First-principles data

Formula; Symmetry; expt.; Functional; Mean atomic volume [Å3/atom]
La2Cu9Ga8; R-3m; -; DFT-r2SCAN; 15.4
aluminum selenide; Cc; volume 24.63 Å³/atom (diffraction); r2SCAN+rVV10; 24.8
K2FeIO6; Fm-3m; -; r2SCAN+U; 12.1
CsTlI3; Pm-3m; -; r2SCAN+rVV10; 46.2